Simulation summary

ZrPtNiPd3 in R3m
functional: r²SCAN
calculated band gap: 0.00 eV

(1 1 0)-oriented FeZn surface in P4/mmm, no. 123, slab thickness = 10.7 Å
functional: HISS
calculated band gap: 0.00 eV

(0 1 0)-oriented HfFeB₄ surface in Cmmm, no. 65, slab thickness = 9.0 Å
functional: HSE
calculated band gap: 0.00 eV

(10-10)-oriented CaBi surface in P6₃/mmc, no. 194, slab thickness = 8.4 Å
functional: GGA-PBEsol
calculated band gap: 0.00 eV

Pd₆ZnIn₅ in C2/m, no. 12
functional: HSE
calculated band gap: 0.00 eV

(11-20)-oriented Y₃C surface in R-3m, no. 166, slab thickness = 7.1 Å
functional: HSE
calculated band gap: 0.00 eV

(10-10)-oriented Y₂RuIn₃ surface in P6₃/mmc, no. 194, slab thickness = 15.0 Å
functional: HSE
calculated band gap: 0.00 eV

Si₈P₇N in Cm, no. 8
functional: r²SCAN0
calculated band gap: 1.44 eV

AuAg5Zn6 in C2/m, (100) surface, 20.3 Å film
functional: GGA-PBEsol
calculated band gap: 0.00 eV

(10-10)-oriented Be₂Ru surface in P6₃/mmc, no. 194, slab thickness = 7.5 Å
functional: HSE
calculated band gap: 0.00 eV
measured: bulk Be2Ru (phase not stated): band gap 0 eV (a metal, no gap)

ScZrZn2 in Cmcm, (010) surface, 9.3 Å film
functional: HSE
calculated band gap: 0.00 eV

(1 0 0)-oriented CaMgSb surface in I4/mmm, no. 139, slab thickness = 4.4 Å
functional: HSE
calculated band gap: 0.54 eV

YSc₂InN₄ in Imma, no. 74
functional: HSE
calculated band gap: 1.88 eV

TiVO4 in Pmma, (110) surface, 4.0 Å film
functional: HSE
remark: doubtful
calculated band gap: 0.79 eV

Li₂SnS₃ in Cmc2₁, no. 36
functional: GGA-PBEsol
calculated band gap: 2.17 eV
measured: Li2SnS3 (monoclinic, C2/c): band gap 2.38 eV

(11-20)-oriented 6R-calcium disilicide surface, slab thickness = 7.7 Å
functional: mBEEF
calculated band gap: 0.00 eV
measured: bulk CaSi2 (6-layer polytype, R-3m): band gap 0 eV (metallic, no gap)

ThSe in Pm-3m, (110) surface, 15.3 Å film
functional: HSE
calculated band gap: 0.00 eV
measured: bulk ThSe (Fm-3m): band gap 0 eV (a metal, no gap)

(1 0 0)-oriented RuAsSe surface in P2₁/c, no. 14, slab thickness = 11.2 Å
functional: revTPSS
calculated band gap: 0.29 eV

Sr₂CuGe₂ in C2/m, no. 12
functional: HSE
calculated band gap: 0.00 eV

Ta₈Ru in I4/mmm, no. 139
functional: GGA-PBEsol
calculated band gap: 0.00 eV

SrPdNiGa5 in Imm2
functional: r²SCAN
calculated band gap: 0.00 eV

ScPdP in Pnma, no. 62
functional: GGA-PBEsol
calculated band gap: 0.00 eV

SrPb₃Zr₄Se₁₂ in Pm, no. 6
functional: r²SCAN
calculated band gap: 0.99 eV

Pt₂AgZn₂ in P4/mbm, no. 127
functional: GGA-PBEsol
calculated band gap: 0.00 eV

Hf2Zr2FeNiAs2 in Pm
functional: AM05
calculated band gap: 0.00 eV

BaSrPdGa in R3m, (11-20) surface, 6.7 Å film
functional: HSE
calculated band gap: 0.00 eV

silver chromium thiophosphate in P2/c, no. 13, 2D sheet, number of layers: 2
functional: HSE03
remark: not the ground state
calculated band gap: 1.98 eV
measured: bulk AgCrP2S6 (P2/c): optical gap 1.32 eV (300 K, absorption onset from transmission and reflection)

(0 0 1)-oriented La₃Pt₂Cu₄ surface in C2/m, no. 12, slab thickness = 8.0 Å
functional: HSE
calculated band gap: 0.00 eV

(11-20)-oriented FePt₂Au surface in R-3m, no. 166, slab thickness = 5.5 Å
functional: HSE12s
calculated band gap: 0.00 eV

BaGdO2 in R-3m
functional: HSE
calculated band gap: 0.00 eV

Ca₃Mg₂Al₇, slab cut parallel to the (100) plane, around 14 Å in thickness, indices relative to the ordered structure's axes, outermost Al exchanged for Ga
functional: LDA
calculated band gap: 0.00 eV

ErCrO₄ in I4₁/a, no. 88
functional: HSE
remark: doubtful
calculated band gap: 1.85 eV